Calculated properties

PBE predicts that Zr2Nb2MoC5 (R-3m) has a density of 7.422 g/cm³, a mean distance to the nearest neighbour of 2.258 Å, a lattice constant a of 3.220 Å, a lattice constant c of 39.19 Å and a mean distance from the Mo site to its 6 nearest neighbours of 2.220 Å.
LDA predicts that ScSbSe3 (R3m) has an elastic constant C13 of 21.17 GPa, an elastic constant C33 of 62.28 GPa, an elastic constant C44 of 23.37 GPa and a Poisson's ratio (Hill average) of 0.241.
HSE06 predicts that FeBi2SnO6 (Cm) (remark: not the ground state) has a largest spin moment on one atom of 3.349 μB.
PBEsol gives In2NP (P3m1) a volume of 20.0 Å³ per atom.
SevenNet-0 (machine-learned potential) gives Ti4MoCN4 (Imm2) a bulk modulus of 279 GPa.
PBE+D3(BJ) predicts that TiReS3Se (P3m1) has a density of states within about 0.2 eV of the Fermi level of 0.656 states/eV per atom, a spin polarisation near the Fermi level of 46.49 % and a largest spin moment on one atom of 0.375 μB.
GFN1-xTB (tight binding) predicts that InGaAlP3 (P3m1) has an elastic constant C44 of 29.09 GPa, a Poisson's ratio (Hill average) of 0.298, a Vickers hardness (empirical estimate) of 4.970 GPa, a longitudinal speed of sound in a polycrystal of 5.619 km/s, a transverse speed of sound in a polycrystal of 3.011 km/s and an elastic Debye temperature of 351.0 K.
SevenNet-l3i5 (machine-learned potential) gives Al3Ga2P3Sb2 (R3m) a shear modulus (Hill average) of 31.51 GPa, a Young's modulus (Hill average) of 81.01 GPa, an elastic constant C11 of 108.5 GPa, an elastic constant C12 of 42.40 GPa, an elastic constant C13 of 37.63 GPa and an elastic constant C33 of 113.6 GPa.
PBE+D3(BJ) predicts that V2S2SeTe (P3m1) has a formation energy of -0.72 eV per atom.
r2SCAN+rVV10 predicts that lanthanum(III) selenide (R-3m) has a computed smallest direct gap of 2.410 eV. Experimentally, La2Se3 (I-43d) has a band gap of 2.3 eV.
PET-OMat-S (machine-learned potential) predicts that TiVO4 (P-421m) (-3% uniaxial strain along [001]) has a volume of 10.4 Å³ per atom.
PBE predicts that Ga4PN3 (P-43m) (at 15 GPa) has a lattice constant a of 4.658 Å, a density of 5.781 g/cm³, a mean distance to the nearest neighbour of 1.995 Å, a shortest distance from P to its first shell of neighbours of 2.180 Å, a longest distance from P to its first shell of neighbours of 2.180 Å and a change in volume of -8.776 %.
r²SCAN gives In2Al4P3As3 (Cm) (remark: doubtful) an electron effective mass of 0.33 electron masses.
LDA gives In4GaAlSb6 (P3m1) (remark: doubtful: it includes the strain energy of another functional's geometry) a formation energy of -0.08 eV per atom.
PBEsol gives La5YO9 (Cm) (remark: doubtful) a hole mass (harmonic mean over directions) of 2.230 m_e.
PET-MAD-S 1.6 (machine-learned potential) gives GaAlN2 (P3m1) (P3m1 order with 25% unlike pairs) a volume of 10.9 Å³ per atom.
LDA gives zinc-blende gallium nitride (F-43m) (+0.75% uniaxial strain along [111]) an energy relative to the unstrained cell of 0.650 meV/atom and a uniaxial stress, positive in tension of 2.768 GPa.
LDA gives ordered PbGeSe1.5Te1.5 (Cm) (+3% biaxial strain in the (001) plane) a density of states within about 0.2 eV of the Fermi level of 0.493 states/eV per atom, an energy relative to the unstrained cell of 4.942 meV/atom and a mean in-plane stress, positive in tension of 0.935 GPa.
GFN1-xTB (tight binding) gives ordered Ge0.7Si0.3 (R3m) (+4.5% uniaxial strain along [0001], other dimensions held) an energy relative to the unstrained cell of 17.85 meV/atom and a uniaxial stress, positive in tension of 5.019 GPa.
SevenNet-l3i5 (machine-learned potential) predicts that ordered CoGe0.25Si0.75 (P21) (+1.2% uniaxial strain along [010]) has an energy relative to the unstrained cell of 0.924 meV/atom and a uniaxial stress, positive in tension of 2.063 GPa.
PBE gives Ti4CoNiCu2 (P4mm) (+1.2% biaxial strain in the (110) plane) a magnetic moment of 0.15 μB per atom.
PBE predicts that Ti6BSi2 (P-62m) has a volume of 14.7 Å³ per atom. Experimentally, Ti6BSi2 (P-62m) has a volume of 14.86 Å³/atom (diffraction).
PET-OMAD-S (machine-learned potential) predicts that Pb4AsTe2Br (P-1) (P-1 order) has a shear modulus (Hill average) of 18.03 GPa, a Young's modulus (Hill average) of 46.41 GPa, a highest zone-centre vibration of the computed cell of 133.9 cm⁻¹ and an energy relative to the C2/m order of -0.876 meV/atom.
PET-OMat-S (machine-learned potential) predicts that C15 LuAl2 (remark: without LO-TO splitting) has a highest zone-center phonon of 412 cm⁻¹.
HSE06@PBE gives cadmium orthosilicate (I4/mmm) (on the lattice of Ca2SiO4) a computed smallest direct gap of 3.357 eV.
PBE gives rubidium auride (Pm-3m) (on the lattice of CsAu) a Poisson's ratio (Hill average) of 0.167, a longitudinal speed of sound in a polycrystal of 1.562 km/s, a transverse speed of sound in a polycrystal of 0.988 km/s and an elastic Debye temperature of 94.10 K.
PBEsol predicts that AgCuGa2Se4 (I-4) (at 1.5 GPa) has a lattice constant a of 5.699 Å, a lattice constant c of 11.12 Å, a density of 5.763 g/cm³, a mean distance to the nearest neighbour of 2.417 Å, a shortest distance from Ag to its first shell of neighbours of 2.558 Å and a longest distance from Ag to its first shell of neighbours of 2.558 Å.
PET-OMat-S (machine-learned potential) predicts that La2Ru3Pt3B4 (P6/mmm) has a bulk modulus of 198 GPa.
PET-MAD-S 1.6 (machine-learned potential) gives ZnTe (F-43m) a volume of 28.5 Å³ per atom. When it is measured, the volume is 28.22 Å³/atom (diffraction).
PET-OMat-S (machine-learned potential) gives AgCu3InBi (P-6m2) (remark: without LO-TO splitting) a highest zone-center phonon of 169 cm⁻¹.
PBE gives BaCu2PI (I4mm) (on the lattice of BaCu2PBr) a mean distance to the nearest neighbour of 2.665 Å and a mean distance from the I site to its 9 nearest neighbours of 3.467 Å.
PBEsol gives Cs2Cd2Br3Cl3 (R-3m) a lattice constant a of 7.570 Å, a lattice constant c of 18.53 Å, a density of 4.532 g/cm³ and a mean distance to the nearest neighbour of 2.886 Å.